formula & symmetry & system & functional & remark & result & measured \\
\hline
ilmenite-type sodium manganese trichloride & - & temperature: 300 & DFT-HSE06 & without scattering by spins & lattice contribution to the thermal conductivity at 300 K, maximum over all directions (Boltzmann transport, HSE06) 1.24 W/m·K; average lattice thermal conductivity without isotope scattering at 300 K from the Boltzmann transport equation using HSE06 1.13 W/m·K; 300 K lattice thermal conductivity (LTC) along a from the Peierls–Boltzmann equation using HSE06 1.24 W/m·K; lattice thermal conductivity along the b axis at 300 K from the Boltzmann transport equation with HSE06 1.24 W/m·K; κ_L along c at 300 K (HSE06, phonon BTE) 0.91 W/m·K & - \\
tetragonal intermetallic ThAgSn2(112) & I4/mmm, tetragonal & - & DFT-r2SCAN & - & surface formation energy 1.0 J/m^2 & - \\
tetragonal holmium nickel silicide (HoNi2Si3) & I4/mmm, tetragonal & - & DFT-r2SCAN & - & formation enthalpy -0.7 eV per atom & - \\
tetragonal scandium nickel silicide (ScNi2Si2) & I4/mmm, tetragonal & - & phonons alone in r²SCAN, at 300 K & - & electron λ_mfp (300 K, r2SCAN, any SOC correction applied) 6.6 nm; intrinsic (phonon-limited) resistivity ρ at 300 K 16.00 μΩ-cm & - \\
trigonal FeZrSbO6 & P312, trigonal & - & DFT-HSE06 & - & calculated band-gap energy 3.6 eV & - \\
rhombohedral intermetallic La4Mg3Sn & R-3m, rhombohedral & - & Meep, on r²SCAN & - & dense L/S contrast of the mask 92.9 %; mask-induced best-focus difference between two pitches 15.2 nm & - \\
tetragonal strontium palladium phosphide (SrPd2P2) & I4/mmm, tetragonal & - & DFT-r2SCAN & - & volume 18 Å³ per atom & volume = 17.48 Å³/atom (diffraction) \\
quartz-type boron arsenate & - & - & DFT-r2SCAN & - & shear modulus 66 GPa; modulus of elasticity 157 GPa & - \\
tetragonal intermetallic Y2InGa2(201) & P4/mbm, tetragonal & - & DFT-r2SCAN & - & work function Φ 3.9 eV & - \\
orthorhombic lithium lead indium oxide (LiPbInO4) & Imma, orthorhombic & - & DFT-HSE06 & - & formation enthalpy -1.3 eV per atom & - \\
monoclinic intermetallic La5Ru2 & C2/c, monoclinic & - & DFT-r2SCAN & - & volume 30 Å³ per atom & - \\
Ti8C4N & R-3m & - & DFT-r2SCAN & - & shear modulus 120 GPa; modulus of elasticity 295 GPa & - \\